DFT results

Compound & Space group & Case & observed & Functional & E$_{f}$ [eV per atom] \\
\hline
RaAu & Pm$\bar{3}$m & - & - & GGA-PBEsol & -0.54 \\
Na$_{4}$Ti$_{3}$OsO$_{12}$ & P2$_{1}$/c & - & - & r²SCAN & -2.34 \\
Th3Si2 & P4/mbm & - & formation enthalpy = -279.6 kJ/mol (298 K) & r²SCAN & -0.68 \\
LiLaAu$_{2}$ & Fm$\bar{3}$m & - & - & GGA-PBE & -0.67 \\
Si$_{2}$O$_{3}$I$_{2}$ & P321 & - & - & r²SCAN+rVV10 & -2.05 \\
Heusler Co$_{2}$VSn & - & - & - & r²SCAN & -0.08 \\
RaBiO$_{2}$Br & C2/m & - & - & r²SCAN+rVV10 & -2.09 \\
CsPbClF$_{2}$ & P4mm & - & - & r²SCAN & -2.38 \\
Lu2Ir2Ge & Immm & - & - & r²SCAN+rVV10 & -0.93 \\
La3Po4 & Cmmm & - & - & r²SCAN & -1.54 \\
TiNiAs & Pnma & - & - & r²SCAN & -0.83 \\
YHf2NbO8 & P2/c & - & - & r²SCAN & -3.56 \\
CaAg$_{2}$ & P6$_{3}$/mmc & - & CaAg2 (KHg2 type, Imma): formation enthalpy = -72.31 kJ/mol, or -0.2498 eV/atom (solution calorimetry) & r²SCAN & -0.26 \\
HgGa$_{2}$Te$_{2}$Cl$_{4}$ & P2/m & - & - & optB86b-vdW & -0.82 \\
Cs$_{2}$Au & I4/mcm & - & - & r²SCAN & -0.21 \\
VMo$_{10}$Rh & Immm & non-spin-polarized & - & r²SCAN & 0.01 \\
CrSi$_{2}$ (chromium disilicide) & I4/mmm & - & CrSi2 (P6222): formation enthalpy = -77.3 kJ/mol (298 K) & r²SCAN & -0.27 \\
KSrPd2H4 & P4/mmm & - & - & r²SCAN & -0.45 \\
Mg$_{2}$Pd$_{5}$CdPb$_{2}$ & P4mm & - & - & r²SCAN & -0.43 \\
GeBr$_{2}$ (germanium dibromide) & P$\bar{3}$m1 & - & - & r²SCAN+rVV10 & -0.55 \\
K$_{2}$TiOF$_{4}$ & Pnma & - & - & r²SCAN+rVV10 & -3.43 \\
Na$_{2}$ZrS$_{3}$ & C2/m & - & - & r²SCAN+rVV10 & -1.72 \\
Cs$_{2}$SnH$_{2}$F$_{4}$ & I4/mmm & - & - & r²SCAN+rVV10 & -2.13 \\
Na$_{2}$(NO$_{3}$)Cl & Pnma & - & - & r²SCAN+rVV10 & -1.35 \\
In$_{4}$Sn & R3m & - & - & r²SCAN & 0.03 \\
GaTeCl & Cmc21 & - & - & r²SCAN+rVV10 & -0.88 \\
KMgI$_{3}$ & R$\bar{3}$c & - & - & r²SCAN+rVV10 & -1.35 \\
Hg$_{2}$AsCl & P2/m & - & - & r²SCAN+D4 & -0.38 \\
BiAs (bismuth arsenide) & R3m & - & - & vdW-DF3-opt2 & -0.03 \\
BaHSCl & C2/m & - & - & vdW-DF-cx & -1.60 \\
Pb3Bi2O3 & P21/m & - & - & rev-vdW-DF2 & -0.81 \\
Cs$_{2}$PbBi$_{2}$Te$_{5}$ & R3m & - & - & r²SCAN+rVV10 & -0.69 \\